First-principles data

SnIn2La [#123]; TPSS (remark: doubtful: the k-mesh, or the interpolation on it, may be too coarse); mean density of states in a window of roughly ±0.2 eV centred on EF: 0.640 states/eV per atom; avg. Fermi velocity vF: 4.927 10⁵ m/s
Mg2GeSiN4 [Pc], at 10 GPa; DFT-PBEsol; static k value: 8.4
chromium diselenide [#164], +3% biaxial strain in the (0001) plane; vdW-DF-cx; magnetic moment per atom: 0.75 μB/atom
Ca3TaCAs2 [P-6m2]; MACE-MPA-0 (machine-learned potential); heat of formation: -0.32 eV atom⁻¹
MoTaS2Se2 [#156], at 6 GPa; PBE+D3(BJ); mean density of states in a window of roughly ±0.2 eV centred on EF: 0.453 states/eV per atom
ordered Sn0.5Si0.5O2 [#3], -3% uniaxial strain along [010]; DFT-PBEsol; unit-cell parameter a: 5.794 Å; unit-cell edge length b: 5.091 Å; c lattice constant: 8.423 Å; D_calc: 4.269 g/cm^3; average distance from each atom to its closest neighbor: 1.719 Å; minimum first-shell coordination distance d_min of Si: 1.619 Å
MgGeN2 [R3m]; PET-MAD-S 1.6 (machine-learned potential); bulk elastic modulus: 137 GPa
ZrTi3N4 [Pm-3m], +1% uniaxial strain along [001]; DFT-PBEsol; volume: 10.1 A^3/atom
CdZn2O3 [Cmc21]; DFT-PBE; volume: 13.8 A^3/atom
CdSiCS [#156], -1% uniaxial strain along [0001]; GW (G0W0@PBEsol); calculated minimum direct band gap: 1.990 eV
Nb5Zr [#10], -0.75% uniaxial strain along [010]; PBE+SOC; mean density of states in a window of roughly ±0.2 eV centred on EF: 1.492 states/eV per atom
Cd2SrSb2 [#164], on the lattice of SrZn2Sb2; DFT (r2SCAN); calculated minimum direct band gap: 0.923 eV
ordered LuGa0.5Al0.5O3 [#146]; DFT (r2SCAN) (remark: doubtful: it includes the strain energy of another functional's geometry); heat of formation: -3.11 eV atom⁻¹
Al3IrRu4Ti2 [#99], -2.4% biaxial strain in the (001) plane, other dimensions held; DFT-PBEsol (remark: doubtful); E_strain: 29.36 meV atom⁻¹
NaOH [Pbcm], +1.5% biaxial strain in the (010) plane, other dimensions held; mBJ; electron effective mass: 0.60 m_0
Sn2PbBaO6 [#123], +1.6% uniaxial strain along [110]; DFT-PBEsol; volume: 13.9 A^3/atom
titanium(IV) oxide-II [#60], +1.6% uniaxial strain along [001]; DFT-PBEsol (remark: doubtful); electron effective mass: 1.86 m_0 [expt.: unstrained TiO2 (anatase, I41/amd): electron mass = 1 m_e (single crystal)]
ordered Zr0.5Ti0.5Se1.5Te0.5 [#11]; rev-vdW-DF2; Zr-site bond length averaged over the 6 nearest neighbours: 2.776 Å
Ti4ScHf3Si8 [#6]; r2SCAN+SOC (remark: doubtful: it includes the strain energy of another functional's geometry); heat of formation: -0.81 eV atom⁻¹
TaNbCo6 [P4/mmm], +2.4% uniaxial strain along [001], other dimensions held; PW91; mean density of states in a window of roughly ±0.2 eV centred on EF: 1.113 states/eV per atom
SbTaP2I2 [#187]; DFT (r2SCAN); mean density of states in a window of roughly ±0.2 eV centred on EF: 0.429 states/eV per atom
Ta4Nb4SiCN4 [C222]; MACE-MPA-0 (machine-learned potential); heat of formation: -0.62 eV atom⁻¹
Al9WTaTi [#42]; PET-OMat-S (machine-learned potential); Voigt–Reuss–Hill shear modulus: 88.94 GPa; Young's modulus (Voigt–Reuss–Hill average): 216.2 GPa; Poisson's ratio νH in the Hill approximation: 0.215; longitudinal wave speed cL in a polycrystal: 6.491 km s⁻¹; polycrystalline shear wave velocity: 3.911 km s⁻¹; Debye temperature ΘD from the average sound velocity: 515.3 K
ordered ZnS0.25Se0.75 [#123]; DFT (r2SCAN) (remark: doubtful); mean density of states in a window of roughly ±0.2 eV centred on EF: 0.143 states/eV per atom
SnPBr [#156], at 1 GPa; r2SCAN+rVV10; relative volume change: -3.509 %
VTaZrSi6 [#3], -0.75% uniaxial strain along [010]; PET-MAD-S 1.6 (machine-learned potential); volume: 14.3 A^3/atom
HfZn3MgO6 [#160]; DFT-PBE; heat of formation: -2.17 eV atom⁻¹
A-lanthanum sesquioxide; DFT (r2SCAN); volume: 16.4 A^3/atom [expt.: La2O3 (Ia-3): volume = 18.62 Å³/atom (diffraction)]
ordered Ga0.75Al0.25As [#115]; PET-MAD-S 1.6 (machine-learned potential); bulk elastic modulus: 65 GPa
Cu3CsS2 [#164], -4.5% uniaxial strain along [1-100], other dimensions held; PBE+D3+SOC; hole effective mass mh* harmonically averaged over directions: 0.651 m_0
Sn3ZnSeTe3 [R3m]; AM05; volume: 37.2 A^3/atom
FeCrAs [#189]; DFT (LDA) (remark: not the ground state); mean density of states in a window of roughly ±0.2 eV centred on EF: 1.161 states/eV per atom; spin polarization near the Fermi level: 32.26 %; max. atomic spin moment ms: 2.416 Bohr magnetons [expt.: ordered moment = 0.89 μB (single crystal, for Cr, 2.5 K, single-crystal neutron diffraction)]